[DFT-r2SCAN] Ga3Al2N2Sb3 (010) (space group Cm), 7.7-Å-thick slab: E_surf = 0.10 J m⁻²
[DFT-HSE06] Ti4ZnN2 (space group Cmcm), neutral V_Ti (3-fold site), 42 atoms per supercell: D(E) averaged from about 0.4 eV below to about 0.4 eV above E_F = 0.345 states/eV per atom
[LDA+U+SOC] Mn2NiO8 (space group P-3), two-dimensional (2D) nanosheet, 1 ML: electron affinity χ = 7.10 eV
[DFT (LDA)] chalcopyrite-type zinc tin antimonide, Na_Zn, 1 in every 8 substituted: calculated gap between the highest occupied and lowest unoccupied levels = 0.000 eV
[DFT-r2SCAN] MnFeHfSi2 (100) (space group I-4m2), 5.5-Å-thick slab (remark: doubtful: it includes the strain energy of another functional's geometry): E_surf = 2.44 J m⁻²
[DFT-r2SCAN] B4PAs2Sb (11-20) (space group R3m), 8.5-Å-thick slab: average nearest-neighbor distance = 2.024 Å, distance between the top and bottom atomic planes of the slab = 7.867 Å, smallest interatomic separation = 1.904 Å
[AM05] two-layer pseudowollastonite (calcium metasilicate) (space group C2/c), Ag_Ca (site 2 of 2), 1 in every 6 substituted: total spin magnetic moment of the cell = 0.999 μB, largest single-site spin moment (m_max) = 0.460 μB
[rVV10] W3Mo2S5Se5 (space group Cm), neutral S-on-Se antisite (site 2 of 5), 30-atom cell, from the pure elements: ΔE_f = -0.54 eV
[DFT-r2SCAN] La2Pt5Zn5 (space group Pmmm), Co_Pt (next to 6 Zn), 1 in every 10 substituted: energy of substitution = 2.17 eV
[RS-DDH] PbCu2O2 (space group I41/amd): calculated band gap = 1.48 eV [measured: PbCu2O2 (C2/c): band gap = 1.7 eV (powder, optical measurement)]
[DFT-HSE06] n = 2 Ruddlesden–Popper Sr3Ti2O7, Ba_Sr (12-fold site), 1 in every 6 substituted: calculated max. energy gap near E_F = 3.377 eV, calculated gap between the highest occupied and lowest unoccupied levels = 3.377 eV [measured: undoped Sr3Ti2O7 (I4/mmm): band gap = 3.14 eV (powder, UV-visible diffuse reflectance)]
[DFT-PBEsol] HfCu2Al (space group P63/mmc) (remark: without LO-TO splitting): ω_max(Γ) = 335 1/cm
[DFT (LDA)] TiAl2 (space group Pmmn), (010) surface, 9.4 Å film (remark: doubtful: it includes the strain energy of another functional's geometry): E_surf = 1.81 J m⁻²
[BEEF-vdW] Mg2YPd (space group Cmcm), Pt_Pd, 1 in every 6 substituted: energy of substitution = -0.73 eV
[DFT-PBEsol] PdAu2Sn4 (010) (space group C2/m), 10.4-Å-thick slab: E_surf = 0.92 J m⁻²
[DFT-r2SCAN] CsVMo2O8 (space group P-3m1): average volume per atom = 18.8 Å3/atom [measured: volume = 18.45 Å³/atom (diffraction)]
[DFT-r2SCAN] TaVN (11-20) (space group P3m1), 4.5-Å-thick slab: E_surf = 2.92 J m⁻²
[DFT-HSE06] titanium monosulfide (TiS) (space group P-6m2), Mo_Ti, 1 in every 18 substituted (remark: doubtful: it includes the strain energy of another functional's geometry): energy of substitution = 2.59 eV
[DFT-PBEsol] LaAu6 (001) (space group C2/c), 8.9-Å-thick slab: D(E) averaged from about 0.2 eV below to about 0.2 eV above E_F = 0.281 states/eV per atom
[DFT-PBEsol] orthorhombic perovskite zinc metagermanate, As_Zn, 1 in every 8 substituted: energy of substitution = 3.10 eV
[DFT-r2SCAN] AuAgF6 (space group P312): calculated max. energy gap near E_F = 0.792 eV, calculated gap between the highest occupied and lowest unoccupied levels = 0.792 eV
[MN12-SX] ordered Ga0.75Al0.25As (space group P3m1): calculated max. energy gap near E_F = 1.417 eV, calculated gap between the highest occupied and lowest unoccupied levels = 1.417 eV [measured: Ga0.75Al0.25As (alloy, F-43m): band gap = 1.81 eV (film, 300 K, direct, reflectivity)]
[vdW-DF2] ordered CdS0.6Te0.4 (space group Cm), Sb_Te, 1 in every 6 substituted (remark: doubtful: it includes the strain energy of another functional's geometry): energy of substitution = 1.37 eV
[TPSS] Rb2Li2ZrTe4 (space group C2), neutral V_Te, supercell size: 36 atoms, reference: pure elements (remark: doubtful: it includes the strain energy of another functional's geometry): ΔE_f = 3.61 eV
[DFT (LDA)] Y3Ni2CuAl3, (10-10) film, about 12 Å thick (on the ordered crystal's own axes), with La for the outermost Y: D(E) averaged from about 0.2 eV below to about 0.2 eV above E_F = 0.773 states/eV per atom
[r2SCAN+D3(BJ)] SiTe (space group Cmc21), sheet, 2 layers: cleavage energy E_cl = 0.32 J m⁻²
[DFT-HSE06] Li4CuNBr2 (space group Immm), Te_Br, 1 in every 10 substituted: calculated max. energy gap near E_F = 2.298 eV, calculated gap between the highest occupied and lowest unoccupied levels = 0.000 eV, total spin magnetic moment of the cell = 1 μB, largest single-site spin moment (m_max) = 0.122 μB
[DFT-HSE06] Lu2SiO5 (space group P21/c), H substituting for O (site 2 of 5), 1 in 20: calculated max. energy gap near E_F = 4.262 eV, calculated gap between the highest occupied and lowest unoccupied levels = 1.596 eV, total spin magnetic moment of the cell = 1 μB, largest single-site spin moment (m_max) = 0.085 μB [measured: undoped Lu2SiO5 (C2/c): optical gap = 6.6 eV (8 K)]
[DFT-PBEsol] In4GaBAs6 (space group Pm): spectral reflectance at 589 nm = 39.93 %, n(589 nm) = 3.969, optical constant k at λ = 589 nm = 1.319, n(193 nm) = 1.054, optical constant k at λ = 193 nm = 2.422
[MS1] strontium zinc oxide (SrZnO2) (space group P3121), (10-10) surface, 16.3-Å-thick slab: calculated direct gap E_g,dir = 2.411 eV [measured: SrZnO2 (Pnma): band gap = 3.95 eV (nanostructure, optical absorption edge)]
[DFT-PBEsol] AuBi (10-10) (space group P63/mmc), 11.9-Å-thick slab: D(E) averaged from about 0.2 eV below to about 0.2 eV above E_F = 0.404 states/eV per atom
[SOGGA] Sc5Ag4Zn (space group P4/mmm), (101) surface, 13.2 Å film: E_vac − E_F = 3.47 eV